Simulation summary

Compound & Symmetry & Theory & Result & measured \\
\hline
Au2PtMg3 & #123 & PBEsol with spin–orbit coupling & electron phonon coupling lambda 0.36; three lowest branches share of lambda 48 %; superconducting temperature 0.00 K; superconducting temperature anisotropic 0.15 K; Sommerfeld coefficient with phonon enhancement 6.0 mJ/(K² mol of formula units); states of both spins at Fermi level 0.31 per eV per atom & - \\
C15 Pd2Ca & - & DFT-r2SCAN & electron phonon coupling lambda 0.23; three lowest branches share of lambda 41 %; superconducting temperature 0.00 K; superconducting temperature anisotropic 0.00 K; Sommerfeld coefficient with phonon enhancement 5.4 mJ/(K² mol of formula units); states of both spins at Fermi level 0.63 per eV per atom & - \\
Y3Si5 & Fdd2 & DFT-r2SCAN & electron phonon coupling lambda 0.47; three lowest branches share of lambda 11 %; superconducting temperature 1.2 K; superconducting temperature anisotropic 1.3 K; superconducting temperature by McMillan's formula 1.4 K; superconducting temperature by Allen and Dynes formula 1.4 K & - \\
Bi2Zr6P & #189 & PBEsol with spin–orbit coupling & electron phonon coupling lambda 0.63; three lowest branches share of lambda 22 %; superconducting temperature 2.8 K; superconducting temperature anisotropic 2.9 K; superconducting temperature by McMillan's formula 3.1 K; superconducting temperature by Allen and Dynes formula 3.2 K & - \\
GaAu2Mg & #194 & PBEsol with spin–orbit coupling & electron phonon coupling lambda 0.29; three lowest branches share of lambda 20 %; superconducting temperature 0.00 K; superconducting temperature anisotropic 0.00 K; Sommerfeld coefficient with phonon enhancement 2.7 mJ/(K² mol of formula units); states of both spins at Fermi level 0.22 per eV per atom & - \\
r-Al2Ti & - & DFT-r2SCAN & electron phonon coupling lambda 0.17; three lowest branches share of lambda 13 %; superconducting temperature 0.00 K; superconducting temperature anisotropic 0.00 K; Sommerfeld coefficient with phonon enhancement 2.6 mJ/(K² mol of formula units); states of both spins at Fermi level 0.31 per eV per atom & - \\
SnGaRh4Mg2 & #123 & PBEsol with spin–orbit coupling & electron phonon coupling lambda 0.06; three lowest branches share of lambda 23 %; superconducting temperature 0.00 K; superconducting temperature anisotropic 0.00 K; Sommerfeld coefficient with phonon enhancement 4.3 mJ/(K² mol of formula units); states of both spins at Fermi level 0.21 per eV per atom & - \\
In2AuCa & #63 & PBEsol with spin–orbit coupling & electron phonon coupling lambda 0.26; three lowest branches share of lambda 31 %; superconducting temperature 0.00 K; superconducting temperature anisotropic 0.00 K; Sommerfeld coefficient with phonon enhancement 3.7 mJ/(K² mol of formula units); states of both spins at Fermi level 0.31 per eV per atom & - \\
Ti3N & #167 & DFT-r2SCAN & electron phonon coupling lambda 0.56; three lowest branches share of lambda 20 %; superconducting temperature 3.6 K; superconducting temperature anisotropic 3.9 K; superconducting temperature by McMillan's formula 4.0 K; superconducting temperature by Allen and Dynes formula 4.1 K & - \\
Pd5Si2 & #15 & DFT-r2SCAN & electron phonon coupling lambda 0.38; three lowest branches share of lambda 35 %; superconducting temperature 0.12 K; superconducting temperature anisotropic 0.15 K; superconducting temperature by McMillan's formula 0.15 K; superconducting temperature by Allen and Dynes formula 0.15 K & - \\
Ta8Rh & I4/mmm & DFT-r2SCAN & electron phonon coupling lambda 0.53; three lowest branches share of lambda 22 %; superconducting temperature 1.3 K; superconducting temperature anisotropic 1.4 K; superconducting temperature by McMillan's formula 1.5 K; superconducting temperature by Allen and Dynes formula 1.5 K & - \\
In3AuIr2Y3 & #189 & PBEsol with spin–orbit coupling & electron phonon coupling lambda 0.52; three lowest branches share of lambda 23 %; superconducting temperature 1.0 K; superconducting temperature anisotropic 1.1 K; superconducting temperature by McMillan's formula 1.1 K; superconducting temperature by Allen and Dynes formula 1.2 K & - \\
TaBaS3 & #194 & PBEsol with spin–orbit coupling & electron phonon coupling lambda 0.49; three lowest branches share of lambda 9 %; superconducting temperature 0.90 K; superconducting temperature anisotropic 0.97 K; superconducting temperature by McMillan's formula 1.1 K; superconducting temperature by Allen and Dynes formula 1.1 K & - \\
1T-zirconium ditelluride & #164 & PBEsol with spin–orbit coupling & electron phonon coupling lambda 0.38; three lowest branches share of lambda 29 %; superconducting temperature 0.13 K; superconducting temperature anisotropic 0.18 K; superconducting temperature by McMillan's formula 0.15 K; superconducting temperature by Allen and Dynes formula 0.16 K & - \\
CaCd2 & P63/mmc & DFT-r2SCAN & electron phonon coupling lambda 0.29; three lowest branches share of lambda 11 %; superconducting temperature 0.00 K; superconducting temperature anisotropic 0.00 K; Sommerfeld coefficient with phonon enhancement 3.7 mJ/(K² mol of formula units); states of both spins at Fermi level 0.40 per eV per atom & - \\
PtBaSi & #198 & DFT-r2SCAN & electron phonon coupling lambda 0.17; three lowest branches share of lambda 14 %; superconducting temperature 0.00 K; superconducting temperature anisotropic 0.00 K; Sommerfeld coefficient with phonon enhancement 1.7 mJ/(K² mol of formula units); states of both spins at Fermi level 0.21 per eV per atom & - \\
SnPtTb & #62 & DFT-r2SCAN & electron phonon coupling lambda 0.47; three lowest branches share of lambda 17 %; superconducting temperature without 4f moments 0.50 K; superconducting temperature anisotropic without 4f moments 0.54 K; superconducting temperature by McMillan's formula without 4f moments 0.57 K; superconducting temperature by Allen and Dynes formula without 4f moments 0.58 K & - \\
zirconium tritelluride & #11 & PBEsol with spin–orbit coupling & electron phonon coupling lambda 0.36; three lowest branches share of lambda 23 %; superconducting temperature 0.00 K; superconducting temperature anisotropic 0.14 K; Sommerfeld coefficient with phonon enhancement 3.7 mJ/(K² mol of formula units); states of both spins at Fermi level 0.29 per eV per atom & superconducting temperature 5.2 K (polycrystal, filamentary superconductivity) \\
Heusler SnPd2Sc & #225 & DFT-r2SCAN & electron phonon coupling lambda 0.75; three lowest branches share of lambda 65 %; superconducting temperature 2.7 K; superconducting temperature anisotropic 3.0 K; superconducting temperature by McMillan's formula 2.9 K; superconducting temperature by Allen and Dynes formula 3.0 K & electron–phonon coupling constant 0.52 (polycrystal, by McMillan's formula, inverted McMillan formula from Tc and the Debye temperature), superconducting temperature 2.25 K (BiF3 type) \\